How well do first-principles methods describe RbAu3Se2 (P-3m1)?

### Lattice constant c
| source | value | notes |
|---|---|---|
| DFT (PBEsol) | 5.372 Å | calculated |
| DFT (PBE) | 5.636 Å | calculated |
| hybrid DFT (HSE06) | 5.674 Å | calculated |
| lab | 5.224 Å | single crystal, single-crystal diffraction |

### Volume
| source | value | notes |
|---|---|---|
| PBEsol+D3(BJ) | 24.87 Å³/atom | calculated |
| DFT (PBEsol) | 28.02 Å³/atom | calculated |
| DFT (PBE) | 32.12 Å³/atom | calculated |
| r²SCAN+rVV10 | 27.86 Å³/atom | calculated |
| MACE-MPA-0 (machine-learned potential) | 31.67 Å³/atom | calculated |
| r²SCANh | 29.83 Å³/atom | calculated |
| DFT (r2SCAN) | 29.68 Å³/atom | calculated |
| PET-OMAD-S (machine-learned potential) | 27.94 Å³/atom | calculated |
| hybrid DFT (HSE06) | 32.03 Å³/atom | calculated |
| HSEsol | 29.22 Å³/atom | calculated |
| revPBE | 33.08 Å³/atom | calculated |
| vdW-DF | 30.7 Å³/atom | calculated |
| AM05 | 30.42 Å³/atom | calculated |
| mBEEF | 31.81 Å³/atom | calculated |
| lab | 28.17 Å³/atom | diffraction |

### Lattice constant a
| source | value | notes |
|---|---|---|
| DFT (PBEsol) | 6.043 Å | calculated |
| hybrid DFT (HSE06) | 6.259 Å | calculated |
| DFT (PBE) | 6.284 Å | calculated |
| lab | 6.112 Å | single crystal, single-crystal diffraction |